Crystal & Space group & Case & Method & Remark & Result & expt. \\
\hline
ilmenite-type MnGeO3 & R-3 & - & r²SCAN+U+rVV10 & - & shear elastic modulus 71 GPa; Young's modulus of elasticity 190 GPa & - \\
SnNb2O6 & C2/c & - & HSEsol & - & volume per atom 12.6 Å^3/atom & volume 12.87 Å³/atom (diffraction) \\
CaAs2O6 & P-31m & (2-1-12) surface & r2SCAN & - & surface formation energy 0.98 J m⁻² & - \\
GaCo$_{5}$ & C2/m, No. 12 & - & r2SCAN & - & γ (most stable face and termination) 1.77 J m⁻²; work function Φ for the most stable facet and termination 4.64 eV & - \\
Sr$_{2}$BaI$_{6}$ & C2/c, No. 15 & - & r²SCAN+rVV10 & - & shear elastic modulus 6 GPa; Young's modulus of elasticity 16 GPa & - \\
orthorhombic Y2TiO5 & Pnma & - & a learned potential, on slabs that it relaxed and DFT didn't & - & area-weighted surface energy of the Wulff shape (MLIP-relaxed slabs, no DFT relaxation) 1.17 J m⁻²; Wulff area fraction of the main facet family from slabs relaxed with a machine-learning potential but not with DFT 52 %; equilibrium morphology flatness from MLFF-optimised slabs without DFT re-optimisation 1.23; Wulff shape elongation (MLIP-relaxed slabs, no DFT relaxation) 1.067; sphericity of the equilibrium crystal shape from slabs relaxed with a machine-learning potential rather than DFT 0.87 & - \\
Cd$_{2}$Rh$_{3}$Ni & R$\bar{3}$m, No. 166 & - & r2SCAN & - & formation enthalpy 0.01 eV atom⁻¹ & - \\
VFeTe$_{2}$ & P2$_{1}$/c, No. 14 & - & r2SCAN & - & formation enthalpy -0.38 eV atom⁻¹ & - \\
Zr2Ni3 & Fdd2 & - & r2SCAN & - & volumetric mass density 7.92 g/cm^3; E$_{compound}$ − E$_{competing}$ phases 54 meV per atom; atomization energy per atom 5.45 eV atom⁻¹; D(E$_{F}$) 0.65 per eV per atom & Zr2Ni3 (amorphous): density 7.81 g/cm³ \\
ZnSn2O5 & Cmcm & - & HSE06 & - & magnetic moment 0.00 μB/atom & - \\
VYO$_{4}$ & Cmcm, No. 63 & neutral O monovacancy, O-rich & r2SCAN & - & formation energy E$_{f}$ 5.21 eV & - \\
Cs3Ag2F6 & C2/c & - & r²SCAN+rVV10 & - & shear elastic modulus 13 GPa; Young's modulus of elasticity 36 GPa & - \\
PuSi & Pnma & (211) surface & r2SCAN & - & E$_{vac}$ − E$_{F}$ 3.26 eV & - \\
Pd$_{4}$DyP$_{3}$ & P4/mmm, No. 123 & - & r2SCAN & 4f moments left out & magnetic moment 0.00 μB/atom & - \\
TlCd$_{2}$Pd$_{5}$ & I4/mmm, No. 139 & B interstitial & r2SCAN & - & binding energy of a single interstitial B atom -0.26 eV; ΔV on adding one B atom 10.4 Å^3; B-induced change in net cell magnetic moment (one atom added) 0.00 μ_B & - \\
Heusler InHfAu$_{2}$ & - & - & LDA & - & volumetric mass density 15.64 g/cm^3; E$_{compound}$ − E$_{competing}$ phases 54 meV per atom; D(E$_{F}$) 0.28 per eV per atom & - \\
Zr$_{6}$CN & P$\bar{3}$1c, No. 163 & dilute limit of Ir doping & r2SCAN & - & Ir solution energy E$_{sol}$ -1.19 eV; enthalpy of solution of Ir at saturation 1.10 eV; Ir-induced volume change per dopant atom 13.5 Å^3 & - \\
MoSi2O6 & C2/c & neutral Mo vacancy & r²SCAN+U & - & total magnetic moment difference (cell with one vacancy minus perfect cell) -6 μ_B & - \\
ZnLi$_{2}$GeO$_{4}$ & Pc, No. 7 & - & r2SCAN & - & formation enthalpy -2.04 eV atom⁻¹ & - \\
SnPd$_{2}$Lu$_{2}$ & P4/mbm, No. 127 & - & r2SCAN & - & shear elastic modulus 36 GPa; Young's modulus of elasticity 98 GPa & - \\
BeHgSe$_{2}$ & P$\bar{4}$m2, No. 115 & - & r²SCAN+rVV10 & - & magnetic moment 0.00 μB/atom & - \\
Hf3TiN4 & R-3m & dilute Cu solute & r2SCAN & - & Cu solution energy E$_{sol}$ 1.14 eV; enthalpy of solution of Cu at saturation 1.14 eV; Cu-induced volume change per dopant atom -1.4 Å^3; heat of solution at saturation minus that from the element 0.00 eV & - \\
GaO & Imm2, No. 44 & O monovacancy & the study of a defect (r²SCAN, against HSE06's band edges) & - & O vacancy formation energy under O-poor conditions with the Fermi level at mid-gap 1.09 eV & - \\
Bi$_{5}$MgLa$_{3}$ & P6$_{3}$/mcm, No. 193 & - & r2SCAN & - & degree of elongation of the equilibrium particle shape 1.19; flatness of the crystal's equilibrium form 1; dominant facet family's share of the equilibrium crystal shape (ECS) area 55 %; average surface energy of the equilibrium crystal shape 0.51 J m⁻²; E$_{form}$ (5 nm NP) -0.747 eV atom⁻¹; degree of sphericity of the equilibrium crystal habit 0.93 & - \\
CoV$_{3}$Hf$_{2}$ & R$\bar{3}$m, No. 166 & - & r2SCAN & - & magnetic moment 0.00 μB/atom & - \\
Mg2CoIr5B2 & P4/mbm & - & r2SCAN & - & volume per atom 12.8 Å^3/atom & - \\
Sb$_{4}$Te$_{3}$Se$_{3}$ & R3m, No. 160 & - & r²SCAN+rVV10 & - & theoretical E$_{gap}$ 0.26 eV & Sb2Se1.5Te1.5 (alloy): optical gap 0.09 eV (optical properties) \\
Ga$_{2}$Mg$_{3}$Ge$_{3}$ & Pnma, No. 62 & - & r2SCAN & - & formation enthalpy -0.10 eV atom⁻¹ & - \\
Li2AgSn2 & I41/amd & (103) surface & r2SCAN & - & surface formation energy 0.67 J m⁻² & - \\
monoclinic ZnAs$_{2}$ & - & - & r²SCAN+rVV10 & - & theoretical E$_{gap}$ 0.50 eV & band gap 0.92 eV \\
Cu$_{4}$KSb$_{2}$ & R$\bar{3}$m, No. 166 & - & PBEsol & - & volume per atom 20.2 Å^3/atom & - \\
SnCu$_{2}$Tl$_{2}$Te$_{4}$(101) surface & Ibam, No. 72 & - & r²SCAN+rVV10 & - & E$_{vac}$ − E$_{F}$ 4.91 eV & - \\